First-principles data

Crystal & Space group & Case & Functional & Remark & Result & observed \\
\hline
Sr4GeN4 & C2/c, No. 15 & - & HSE06 & - & calculated minimum direct band gap 2.09 eV; calculated E_g (with SOC) 1.99 eV & - \\
(101)-oriented PbLa2O2 surface & I4/mmm, No. 139 & - & r2SCAN & perhaps lowered by a distortion & γ_surf 0.70 J m⁻² & - \\
(0001)-oriented Y5Ge3C surface & P63/mcm, No. 193 & - & r²SCAN+rVV10 & - & γ_surf 1.24 J m⁻² & - \\
LaAuO2 & R-3m, No. 166 & - & r2SCAN & - & mean atomic volume 19.4 Å³ per atom & - \\
Bi16CdNi7O48 & C2/m, No. 12 & - & r²SCAN+U & the magnetic order is undecided & magnetization M 0.03 μB per atom & - \\
Sr4CuGa3 & Pmm2 & - & r2SCAN & - & magnetization M 0.00 μB per atom & - \\
Sr2MgWO6 & I4/m & - & HSE06 with spin-orbit coupling where it matters, over all directions & - & m_e* 1.41 m0 & - \\
MnFe3O5 & Cmcm, No. 63 & - & r²SCAN+U+rVV10 & the magnetic order is undecided & magnetization M 0.00 μB per atom & - \\
double perovskite Y2NiRuO6 & - & - & r2SCAN & - & E_form -2.55 eV/atom & - \\
PuCoSi2 & P21/m, No. 11 & - & r2SCAN & - & E_form -0.64 eV/atom & - \\
ilmenite-type zinc metatitanate & R-3, No. 148 & - & r²SCAN+U & - & mean atomic volume 10.3 Å³ per atom & - \\
(100)-oriented olivine magnesium manganese silicate surface & - & - & r²SCAN+U & - & γ_surf 0.92 J m⁻² & - \\
Y3AlO6 & Cmc21, No. 36 & - & HSE06 & - & smallest HSE06 direct gap between the first and second conduction bands near the band edge (up to 5 eV) 0.43 eV & - \\
TiPt6Ga & P4/mmm, No. 123 & point defect Si_{i} & r2SCAN & - & change in cell volume induced by one extra silicon atom 24.6 Å^3; change in the cell's net magnetic moment due to a single silicon interstitial 0.00 μB & - \\
Th2Zn17 & R-3m, No. 166 & - & r2SCAN & - & magnetization M 0.00 μB per atom & - \\
Ta11Al4 & P42/mnm & (101) surface & r2SCAN & - & γ_surf 2.51 J m⁻² & - \\
stannite-type Cu2FeGeSe4 & - & element: Fe & r2SCAN & - & maximum isomer shift difference Δδ between ⁵⁷Fe sites 0.00 mm/s; ⁵⁷Fe Mössbauer quadrupole splitting ΔE_Q 1.87 mm/s & - \\
NbCoRu & Imma & - & r2SCAN & - & magnetization M 0.61 μB per atom & - \\
Bi2InO6 & P321 & - & r2SCAN & - & elongation ratio of the Wulff shape 1; particle flatness (Wulff model) 1.26; Wulff area ratio A_{hkl}/A_total for the dominant form 47 %; area-averaged γ of the equilibrium crystal shape (ECS) 0.801 J m⁻²; formation energy at a particle size of 5 nm -1.096 eV/atom; sphericity of the Wulff shape 0.94 & - \\
Gd2Os3B5 & C2, No. 5 & - & r2SCAN & - & ρ 11.24 g/cm³; energy relative to competing phases 7 meV atom⁻¹; cohesive energy E_c 6.88 eV/atom; N(E_F) 0.20 per eV per atom & - \\
Cu2ZnSiTe2Se2 & C2, No. 5 & - & HSE06 & - & HSE06 hole complexity factor 0.9; minimum effective mass of holes over all directions at the HSE06 level 0.44 m0; HSE06-calculated hole mass m_h along the highest-mass direction 0.87 m0; smallest HSE06 direct gap between the top two valence bands near the band edge 0.07 eV; assured hole Fermi surface complexity factor (HSE06) 0.9; assured valence-band density of states effective mass at the HSE06 level 0.52 m0 & - \\
Sr2MgN2 & I4/mmm, No. 139 & neutral point defect V_{N} & r2SCAN & - & total magnetic moment difference (cell with one vacancy minus perfect cell) 0.00 μB & - \\
L11 NiCu & - & - & r²SCAN+rVV10 & - & G 85 GPa; Young's modulus 223 GPa & Cu0.5Ni0.5 (alloy, Fm-3m): Young's modulus = 200 GPa (film, homogeneous annealed foil, (111) texture, in-plane, microtensile test) \\
zinc metavanadate & C2/m, No. 12 & - & HSE06 & - & HSE06 Fermi surface complexity factor for electrons 2.7; effective mass m* of electrons along the axis of smallest mass from the HSE06 hybrid functional 2.07 m0; maximum eigenvalue of the electron effective mass tensor at the HSE06 level 4.84 m0; minimum vertical separation between the two lowest conduction bands near the CBM (HSE06) 0.07 eV; assured N_v*K* for electrons (HSE06) 2.7; assured HSE06 electron DOS effective mass 4.87 m0 & - \\
barium bromate & C2/c, No. 15 & - & HSE06 & - & mean atomic volume 18.8 Å³ per atom & volume = 17.99 Å³/atom (diffraction) \\
Sr5Bi3 & P63/mcm, No. 193 & - & PBEsol & - & G 21 GPa; Young's modulus 51 GPa & - \\
Ba5CaTa36O96 & C2 & - & r2SCAN & - & magnetization M 0.00 μB per atom & - \\
YMgGa & P-62m, No. 189 & - & r²SCAN, Reuss's bound at 300 K & - & B_R (300 K, r2SCAN) 61.4 GPa & - \\
beta-diniobium nitride & P-31m, No. 162 & - & PBEsol & - & bulk elastic modulus 277 GPa & - \\
melilite-type La2Be2GeO7 & - & - & r2SCAN & - & G 75 GPa; Young's modulus 194 GPa & - \\
(10-14)-oriented Tm2GeTe surface & R-3m, No. 166 & - & r2SCAN & on (10−14), next to Ge and Tm & E_a(N2* dissociation, r2SCAN) 0.53 eV; final-state energy for N2 dissociation onto adjacent sites (r2SCAN) -1.20 eV & - \\
Th2Ge & I4/mcm & (001) surface & r²SCAN+rVV10 & - & γ_surf 1.55 J m⁻² & - \\